First-principles data

WC predicts that TaMoCo6 (P4/mmm) has a V/N of 11 A^3/atom.

GGA-PBEsol predicts that CrFeAl₂Ge₂ (P4̄m2, No. 115) (biaxial ε∥ = +2%, (100) plane) has a V/N of 15 A^3/atom.

PBE+D3 predicts that Li₃Pb (Fm3̄m, No. 225) has a V/N of 18 A^3/atom. In the lab, Li3Pb (Fm-3m) shows a volume of 18.69 Å³/atom (diffraction).

PBE+D3(BJ) predicts that NaAlTe₂ (Amm2, No. 38) has a V/N of 28 A^3/atom.